Crystal & Symmetry & Case & Functional & Remark & Result & experimental value \\
\hline
TlSnI3 & R-3 & - & HSE06 & - & calculated smallest direct gap 2.970 eV & - \\
LiNi$_{2}$IO$_{6}$ & R3 & - & SevenNet-0 (machine-learned potential) & - & shear modulus (Hill average) 40.24 GPa; Young's modulus (Hill average) 102.4 GPa; elastic constant C11 157.8 GPa; elastic constant C12 59.71 GPa; elastic constant C13 27.91 GPa; elastic constant C33 136.2 GPa & - \\
MoTi$_{3}$CN & Amm2 & - & PBEsol & without LO-TO splitting & highest zone-center phonon frequency 738 cm⁻¹ & - \\
GaAl$_{4}$P$_{3}$As$_{2}$ & R3m & - & GW (G₀W₀@r2SCAN) & - & calculated band gap 1.8 eV & - \\
β-GaS & P6$_{3}$/mmc & +3.6% [1$\bar{1}$00]/[0001] shear strain & GW (G₀W₀@HSE06) & - & calculated band gap 2.9 eV & unstrained GaS (P63/mmc): band gap 2.5 eV \\
Ag$_{2}$SrSnCl$_{6}$ & R3 & - & PET-MAD-S 1.6 (machine-learned potential) & - & bulk modulus 30 GPa & - \\
CsKZrF$_{6}$ & P312 & (10$\bar{1}$0) biaxial strain, ε = -1.5% & r2SCAN & - & mean electronic relative permittivity 1.887; long-wavelength refractive index (mean over directions) 1.374 & - \\
Fe$_{4}$CoNiB$_{4}$ & C2/m & - & HSE03 & doubtful: the cell and its end members may not have kept one structure & energy of mixing from Fe2NiB2 and Fe2CoB2 in the Cmmm structure -9.187 meV/atom & - \\
anatase TiO2 & I41/amd & -2% biaxial strain in the (100) plane & r2SCAN & without LO-TO splitting & highest zone-center phonon frequency 684 cm⁻¹ & unstrained TiO2 (anatase, I41/amd): highest zone-centre phonon 639 cm⁻¹ (powder, Raman) \\
HgGaSe2 & R-3m & - & PET-OMAD-S (machine-learned potential) & - & bulk modulus 66 GPa & - \\
Ni$_{3}$In & Pm$\bar{3}$m & uniaxial strain ∥ [001]: +1.2% & HSE06 & - & net magnetic moment 0.3 μB per atom & - \\
SnTe$_{3}$ & P4/mmm & - & RPA@r2SCAN & - & formation energy 0.0 eV per atom & - \\
CoAlSi & P21/m & - & HSE06 & - & density of states within about 0.2 eV of the Fermi level 0.358 states/eV per atom & - \\
γ-LiBO$_{2}$ & - & - & SOGGA & - & static dielectric constant 8 & - \\
Sr$_{4}$SiGeO$_{8}$ & F222 & +1.5% [100]/[001] shear strain & HSE06+BSE & - & refractive index at 589 nm with excitons 1.804 & - \\
ZnV2N4 & Fd-3m & on the lattice of ZnTa2N4 & r2SCAN & - & calculated band gap 0.0 eV & - \\
NbTiMn$_{4}$ & F$\bar{4}$3m & - & r2SCAN & doubtful & formation energy 0.0 eV per atom & - \\
MnAg$_{3}$S$_{4}$ & I$\bar{4}$2m & - & r2SCAN+SOC & - & net magnetic moment 0.3 μB per atom & - \\
Rb$_{2}$Zn$_{2}$OSe$_{2}$ & C2/m & uniaxial strain ∥ [100]: -2% & r2SCAN & - & lattice constant a 12.10 Å; lattice constant b 4.090 Å; lattice constant c 7.819 Å; density 4.740 g/cm³; mean distance to the nearest neighbour 2.366 Å; shortest distance from O to its first shell of neighbours 1.877 Å & - \\
Cs3Rb5Se4 & Pm & on the lattice of Cs3Rb5Te4 & LDA & - & calculated band gap 1.2 eV & - \\
Sr$_{2}$YNbO$_{6}$ & C2/m & - & vdW-DF-cx & - & calculated smallest direct gap 3.323 eV & Sr2YNbO6 (P21/c): band gap 3.9 eV (powder, diffuse reflectance) \\
Sb3Al2PAs4 & R3m & - & PET-MAD-S 1.6 (machine-learned potential) & - & volume 30 Å³ per atom & - \\
HgMg$_{2}$SSe$_{2}$ & P3m1 & - & LDA & - & formation energy -1.0 eV per atom & - \\
C$_{3}$Ge$_{2}$Si & P3m1 & - & OFR2 & doubtful: it includes the strain energy of another functional's geometry & formation energy 0.1 eV per atom & - \\